DFT results

## monoclinic Ag2GeS3 in Cc, No. 9, biaxially strained by +3% in the (001) plane
HSE06 results
calculated band gap: 1.4 eV
measured: unstrained Ag2GeS3 (Cmc21): band gap 2.04 eV (powder, UV-vis diffuse reflectance)

## trigonal Ga3Al3P4Sb2 in P3m1, No. 156
PET-OMAD-S (machine-learned potential) results
ΔE_f: -0.3 eV atom⁻¹

## fluorite-type PtSn2, biaxially strained by -1.5% in the (111) plane
PBEsol results
average volume per atom: 22 Å^3/atom
measured: unstrained PtSn2 (Fm-3m): volume 22.25 Å³/atom (diffraction)

## cubic ZnNbF6 in Fm-3m, No. 225
PBEsol results
Hill-averaged shear modulus G_H: 30.58 GPa
Hill-averaged Young's modulus: 82.52 GPa
elastic constant C11: 193.6 GPa
elastic constant C12: 40.25 GPa
elastic constant C44: 14.67 GPa
Hill-averaged Poisson ratio: 0.349

## ScWRu in Imma
MACE-MPA-0 (machine-learned potential) results
remark: without LO-TO splitting
highest Γ-point phonon frequency: 240 cm⁻¹

## monoclinic HfTa2TiO8 in P2/m, No. 10
PBEsol results
DOS within ~0.4 eV of E_F: 0.392 states/eV per atom
spin polarization near the Fermi level: 39.79 %
largest on-site spin moment: 0.586 μ_B

## rhombohedral GeAs2Te4 in R-3m, No. 166, biaxially strained by -1% in the (0001) plane
HSE06 results
calculated minimum vertical band gap: 0.566 eV

## ferroelectric thiourea (CH4N2S), at p = 2 GPa
r²SCAN+D3(BJ) results
calculated minimum vertical band gap: 3.561 eV

## D019 Ti3Sn, biaxially strained by -1% in the (0001) plane
r2SCAN results
ε_⊥ (normal to the (0001) plane): 0.604 %

## orthorhombic Sc3InGaN5 in Imm2, No. 44
HSE06 results
cell length a: 3.160 Å
b-axis length: 4.519 Å
cell length c: 15.76 Å
D_calc: 5.747 g/cm3
average nearest-neighbor distance ⟨d_NN⟩: 2.202 Å
minimum first-shell distance around Ga: 2.140 Å

## V5ZnC2 in Immm
PET-OMat-S (machine-learned potential) results
remark: without LO-TO splitting
highest Γ-point phonon frequency: 627 cm⁻¹

## monoclinic C4MnNS5 in C2/c, No. 15, at p = 4 GPa
r²SCAN+rVV10 results
conduction-band effective mass: 1.29 m_e

## tetragonal Ba4Bi2S in I4/mmm, No. 139, at p = 3 GPa
PBEsol results
hole conductivity effective mass (directional harmonic mean): 0.416 m_e

## tetragonal CrRu8 in I4/mmm, No. 139
HSE06 results
average volume per atom: 13 Å^3/atom

## NbV3CN3 in P3m1, on the lattice of NbMo3CN3
r2SCAN results
average nearest-neighbor distance ⟨d_NN⟩: 2.165 Å
mean distance between the vanadium site and the 6 closest atoms: 2.160 Å

## CrVO4-type GaPO4 in Cmcm, No. 63, constrained to the AlPO4 lattice
HSE06 results
calculated band gap: 5.7 eV
measured: unstrained GaPO4 (P3121): band gap 7.1 eV

## tetragonal HfW2N in P4/nmm, No. 129
r²SCAN-L results
average volume per atom: 14 Å^3/atom

## V4GaPb in P4/mmm, on the lattice of V4GaGe
r2SCAN results
calculated band gap: 0.0 eV

## UPt4Ag in F-43m
PBEsol+SOC results
remark: doubtful: the cells may be in different spin or electronic states, so their differences needn't come from the stated change
DOS within ~0.2 eV of E_F: 1.418 states/eV per atom

## YRu3AlBi in P-6m2
HSE06 results
calculated band gap: 0.0 eV

## hexagonal HfAuZn4 in P6/mmm, No. 191
MACE-MPA-0 (machine-learned potential) results
ΔE_f: -0.2 eV atom⁻¹

## L21 MnCo2Ge, biaxially strained by -2% in the (111) plane
HISS results
calculated band gap: 0.0 eV
measured: unstrained MnCo2Ge (L21 Heusler, Fm-3m): band gap 0 eV (metallic, no gap)

## orthorhombic Zr3HfO8 in Pmm2, No. 25, shear strain of +4.5% between the [100] and [010] directions
HSE06@PBE results
calculated minimum vertical band gap: 6.007 eV

## MoReS4, free-standing 2D crystal
r2SCAN results
remark: doubtful
cell length a: 3.167 Å
thickness excluding van der Waals radii: 3.200 Å

## tetragonal Ti2MoPd in P4/mmm, No. 123
r2SCAN results
elastic constant C44: 33.28 GPa
Hill-averaged Poisson ratio: 0.374
speed of sound (longitudinal, polycrystalline): 5.471 km/s
S-wave velocity of the polycrystalline material: 2.458 km/s
Debye temperature Θ_D from the average sound velocity: 330.1 K

## PbTi2SnO6 in Amm2, -0.5% uniaxial strain along [100]
PBEsol results
hole conductivity effective mass (directional harmonic mean): 0.517 m_e
energy difference ΔE with respect to the unstrained lattice: 0.077 meV per atom
uniaxial tensile stress (negative in compression): -0.571 GPa

## cubic perovskite BaNbO3 in Pm-3m, No. 221
PET-MAD-S 1.6 (machine-learned potential) results
average volume per atom: 14 Å^3/atom
measured: volume 13.18 Å³/atom (diffraction)

## TiCo in Pm-3m, +1% biaxial strain in the (110) plane
PBEsol+SOC results
net magnetization: 0.3 μ_B/atom

## tetragonal Pb2SnSTe2 in I4/mmm, No. 139, at p = 4.5 GPa
HSE06 results
average volume per atom: 29 Å^3/atom

## orthorhombic ZrAuSn in Pnma, No. 62
PET-OMAD-S (machine-learned potential) results
average volume per atom: 20 Å^3/atom

## cubic TiAl7 in Fm-3m, No. 225, biaxially strained by +1% in the (001) plane
r2SCAN results
average volume per atom: 16 Å^3/atom

## monoclinic C6H9N3O2 in P2_1, No. 4
HSE06+D3(BJ) results
calculated minimum vertical band gap: 5.615 eV
hole conductivity effective mass (directional harmonic mean): 3.086 m_e